DFT results

DFT-PBEsol run on LiO in C2/m, external pressure of 1.5 GPa finished: volume per atom = 9 Å3/atom [lab value: LiO (P63/mmc) at ambient pressure: volume 8.47 Å³/atom (diffraction)]
DFT (r2SCAN) run on TiMo5Ge2 in P-4m2 finished: phonon contribution to the basal-plane electrical resistivity at 300 K = 24.43 uOhm cm, c-axis ρ_e-ph at 300 K = 35.49 uOhm cm, λ_e-ph = 0.471, 300 K electron mean free path = 5.132 nm
hybrid DFT (HSE06) run on Mg2BeO3 in Cc finished: mean first-shell distance at the O site = 1.691 Å
HLE16 run on AsSeBr in P3m1 finished: orientationally averaged effective hole mass (harmonic average) = 1.135 m_0
DFT (r2SCAN) run on Ti2ZnGa3 in R-3m, on the lattice of Zr2ZnGa3 finished: average nearest-neighbour interatomic distance = 2.750 Å, average of the 16 shortest interatomic distances from the Ti site = 3.098 Å
DFT-PBEsol run on NaAlTe2 in I-42d (remark: without LO-TO splitting) finished: highest-frequency Γ mode without LO–TO splitting = 331 cm^-1
DFT-PBEsol run on Co2NiAl3 in C2/m finished: elastic-constant Debye temperature T_D = 575.1 K
PBEsol+DMFT run on HfTiSe2Te2 in P3m1, under biaxial strain of +2% in the (0001) plane, other dimensions fixed finished: maximum dynamically screened moment of a d shell in the paramagnetic state = 0.118 Bohr magnetons, largest instantaneous d-shell moment m_inst = 1.482 Bohr magnetons, quasiparticle mass enhancement factor m*/m_b = 1.128
HISS+SOC run on CaGaSiN in P4/nmm finished: computed band gap E_g = 0.0 eV
DFT-PBEsol run on LiCu2VS3Se in Cm finished: K_0 = 28 GPa
rev-vdW-DF2 run on Lu3AgO6 in P-1 finished: conduction-band effective mass = 1.27 m_0
HSEsol run on MoW5 in C2/m finished: density of electronic states g(E) within roughly 0.2 eV on either side of the Fermi level = 0.337 states/eV per atom
DFT-PBEsol run on MnAl2 in P4/mmm finished: net magnetization = 0.4 μB per atom
AM05 run on NaCd2AlS4 in I-42m finished: enthalpy of formation = -0.8 eV per atom
AM05 run on AgCd2AlS4 in I-42m finished: conduction-band effective mass = 0.17 m_0
DFT-PBEsol run on CsRb2TeF in P4/mmm finished: computed lowest direct bandgap = 1.999 eV
DFT (r2SCAN) run on ordered Ga0.25In0.75As in P-3m1 (remark: without LO-TO splitting) finished: highest-frequency Γ mode without LO–TO splitting = 151 cm^-1
DFT-PBEsol run on tetragonal BaO2 in I4/mmm, -0.75% uniaxial strain along [110] (remark: without LO-TO splitting) finished: highest-frequency Γ mode without LO–TO splitting = 919 cm^-1 [lab value: unstrained BaO2 (I4/mmm): highest zone-centre phonon 843 cm⁻¹ (powder, Raman)]
DFT (r2SCAN) run on Ca3MgRh4N4 in I4/mmm finished: enthalpy of formation = -0.6 eV per atom
DFT (LDA) run on Ti2TaAl3 in P2/m (remark: doubtful: it includes the strain energy of another functional's geometry) finished: enthalpy of formation = -0.4 eV per atom
rSCAN run on Al2Ga3P3Se3 in Pm finished: enthalpy of formation = -0.7 eV per atom
hybrid DFT (HSE06) run on ZrTaNb in I4mm, keeping the TiTaNb lattice finished: computed band gap E_g = 0.0 eV
DFT (r2SCAN) run on Sr3Ca3CoCu2Al3 in Cm, at 0.5 GPa finished: density of electronic states g(E) within roughly 0.4 eV on either side of the Fermi level = 0.842 states/eV per atom
revTPSS run on Li3As in Pm-3n finished: computed lowest direct bandgap = 1.015 eV
DFT (LDA) run on ordered AlP0.4As0.6 in I-4m2 finished: volume per atom = 21 Å3/atom
hybrid DFT (HSE06) run on Sn2Bi2TeS4 in Cm finished: computed band gap E_g = 0.5 eV
DFT (r2SCAN) run on VZn3 in Fm-3m finished: density of electronic states g(E) within roughly 0.2 eV on either side of the Fermi level = 0.401 states/eV per atom, average Fermi velocity = 4.641 10⁵ m/s, spin polarization around the Fermi energy = 47.18 %
HISS run on Ca2Cu3 in P-3m1 finished: density of electronic states g(E) within roughly 0.2 eV on either side of the Fermi level = 0.420 states/eV per atom
SCAN run on Li2LaBiTe4 in P2/m finished: orientationally averaged effective hole mass (harmonic average) = 0.273 m_0
DFT (LDA) run on HgCdC4N4S4 in I-4, uniaxially strained by +3% along [100] finished: energy difference ΔE with respect to the unstrained lattice = 1.181 meV atom⁻¹, axial stress under uniaxial loading (tensile positive) = 0.752 GPa
r2SCAN-L run on Fr2RhF5 in P4/mmm, -1% (001) biaxial strain finished: largest atomic spin magnetic moment = 0.000 Bohr magnetons
DFT (r2SCAN) run on CuPd2In3 in P4/mmm finished: ρλ along the c-axis = 15.25 10⁻¹⁶ Ω m²